Crystal; Symmetry; System; experiment; Theory; Remark; c-axis lattice thermal conductivity at 300 K [W m⁻¹ K⁻¹]
Ti3Si5C8; P3m1; -; -; r2SCAN meta-GGA; doubtful; 34.79
PbGe2; I4_1/amd; -; -; DFT (PBEsol); "doubtful; metallic, and in good metals electrons carry most of the heat; the lattice part leaves out scattering by electrons, so may be too high"; 6.808
In5As3Sb2; R3m; -; -; DFT (PBEsol); doubtful; 8.269
AlGa2In2Sb5; R3m; -; -; r2SCAN meta-GGA; doubtful: two programs disagree under PBEsol; 9.586
AlGaN2; P3m1; -; -; DFT (PBEsol); doubtful; 118.3
anatase titanium dioxide; -; [001] axis strained uniaxially by -0.8%; TiO2 (I41/amd): thermal conductivity = 4.3 W/(m K) (film, 345 nm, along c, 295 K, time-domain thermoreflectance); r2SCAN meta-GGA; doubtful; 7.244
Mg2SCl2; P-3m1; -; -; rev-vdW-DF2; doubtful: two programs disagree under rev-vdW-DF2; 1.378
rhombohedral boron nitride; -; at 4.5 GPa; BN (hexagonal, P63/mmc) at ambient pressure: thermal conductivity = 3 W/(m K) (along c, approximate value); rev-vdW-DF2; doubtful; 28.95